Calculated properties

Task: estimate the r2SCAN meta-GGA result for LaMnSiB3 in I4/mmm.
Answer: maximum local moment m$_{max}$ 3.57 Bohr magnetons, magnetisation μ$_{0M}$ 0.00 T, unsigned degree of spin polarisation at E$_F$ 0.00 % and energy gain of the FM state over the most stable alternative spin configuration -106 meV per magnetic atom

Task: estimate the r2SCAN+U result for FeF$_3$ in P4$_1$2$_1$2, #92.
Answer: maximum local moment m$_{max}$ 3.86 Bohr magnetons, magnetisation μ$_{0M}$ 0.00 T and energy gain of the FM state over the most stable alternative spin configuration -102 meV per magnetic atom
Experiment gives FeF3 (Fd-3m) an ordered moment of 3.32 μB (for Fe, by neutron scattering). Experiment gives FeF3 (R-3c) a saturation magnetisation of 0.004 T (300 K, weak ferromagnetic moment).

Task: estimate the r2SCAN meta-GGA result for FePd$_2$Cd in P4/mmm, #123.
Answer: maximum local moment m$_{max}$ 3.40 Bohr magnetons, magnetisation μ$_{0M}$ 0.00 T, unsigned degree of spin polarisation at E$_F$ 0.00 % and energy gain of the FM state over the most stable alternative spin configuration -46 meV per magnetic atom

Q: What does r2SCAN meta-GGA give for NbMnAuSnSi in P2$_1$/m, #11?
A: The maximum local moment m$_{max}$ is 3.03 Bohr magnetons, the magnetisation μ$_{0M}$ is 0.00 T, the unsigned degree of spin polarisation at E$_F$ is 0.00 % and the energy gain of the FM state over the most stable alternative spin configuration is -48 meV per magnetic atom.

Q: What does r2SCAN+U give for SrLaFeTcO$_6$ in P4/mmm, #123?
A: The maximum local moment m$_{max}$ is 3.84 Bohr magnetons, the magnetisation μ$_{0M}$ is 0.00 T and the energy gain of the FM state over the most stable alternative spin configuration is -342 meV per magnetic atom.

Q: What does r2SCAN meta-GGA give for MnIr$_8$ in I4/mmm, #139?
A: The maximum local moment m$_{max}$ is 3.32 Bohr magnetons, the magnetisation μ$_{0M}$ is 0.11 T, the unsigned degree of spin polarisation at E$_F$ is 5 % and the energy gain of the FM state over the most stable alternative spin configuration is 187 meV per magnetic atom.

Task: estimate the rev-vdW-DF2 result for CuCdNb$_4$Br$_4$F$_{24}$ in P$\bar{1}$, #2 (remark: the magnetic order is undecided).
Answer: maximum local moment m$_{max}$ 0.60 Bohr magnetons, magnetisation μ$_{0M}$ 0.02 T and energy gain of the FM state over the most stable alternative spin configuration -1 meV per magnetic atom

Task: estimate the r2SCAN+rVV10 result for TaCo$_2$As$_3$ in Pmn2$_1$, #31 (remark: the magnetic order is undecided).
Answer: maximum local moment m$_{max}$ 0.41 Bohr magnetons, magnetisation μ$_{0M}$ 0.07 T, unsigned degree of spin polarisation at E$_F$ 31 % and energy gain of the FM state over the most stable alternative spin configuration 0.0 meV per magnetic atom

Task: estimate the r2SCAN+rVV10 result for NiO in P63/mmc.
Answer: maximum local moment m$_{max}$ 1.55 Bohr magnetons, magnetisation μ$_{0M}$ 0.00 T and energy gain of the FM state over the most stable alternative spin configuration -137 meV per magnetic atom
Measurements on NiO (Fm-3m) find an ordered moment of 2 μB (for Ni, bulk).

Task: estimate the r2SCAN+U+rVV10 result for (H3O)Fe2O(AsF6)4F in Pmc21.
Answer: maximum local moment m$_{max}$ 3.77 Bohr magnetons, magnetisation μ$_{0M}$ 0.00 T and energy gain of the FM state over the most stable alternative spin configuration -175 meV per magnetic atom

Task: estimate the r2SCAN+rVV10 result for Co$_3$Ag$_3$Sb$_4$ in P3, #143.
Answer: maximum local moment m$_{max}$ 0.75 Bohr magnetons, magnetisation μ$_{0M}$ 0.00 T and unsigned degree of spin polarisation at E$_F$ 1 %

Task: estimate the r2SCAN meta-GGA result for FeAlO$_3$ in R3c, #161.
Answer: maximum local moment m$_{max}$ 3.77 Bohr magnetons, magnetisation μ$_{0M}$ 0.00 T and energy gain of the FM state over the most stable alternative spin configuration -213 meV per magnetic atom
When FeAlO3 (orthorhombic, Pna21) is measured, the saturation moment per atom is 0.08 μB (powder, approximate, spontaneous magnetization per Fe).

Task: estimate the r2SCAN+U result for FeO$_2$ in P4$_2$/mnm, #136.
Answer: maximum local moment m$_{max}$ 3.28 Bohr magnetons, magnetisation μ$_{0M}$ 0.00 T and energy gain of the FM state over the most stable alternative spin configuration -101 meV per magnetic atom

Task: estimate the r2SCAN+rVV10 result for CoAl2Se4 in Fd-3m.
Answer: maximum local moment m$_{max}$ 2.34 Bohr magnetons, magnetisation μ$_{0M}$ 0.00 T and energy gain of the FM state over the most stable alternative spin configuration -41 meV per magnetic atom

Q: What does r2SCAN meta-GGA give for V$_3$Fe$_3$Sn$_4$ in R3m, #160 (remark: the magnetic order is undecided)?
A: The maximum local moment m$_{max}$ is 2.51 Bohr magnetons, the magnetisation μ$_{0M}$ is 0.00 T, the unsigned degree of spin polarisation at E$_F$ is 0.00 % and the energy gain of the FM state over the most stable alternative spin configuration is -4 meV per magnetic atom.

Task: estimate the r2SCAN meta-GGA result for LaCmAu2 in Amm2.
Answer: maximum local moment m$_{max}$ 6.97 Bohr magnetons, magnetisation μ$_{0M}$ 0.00 T, unsigned degree of spin polarisation at E$_F$ 0.00 % and energy gain of the FM state over the most stable alternative spin configuration -15 meV per magnetic atom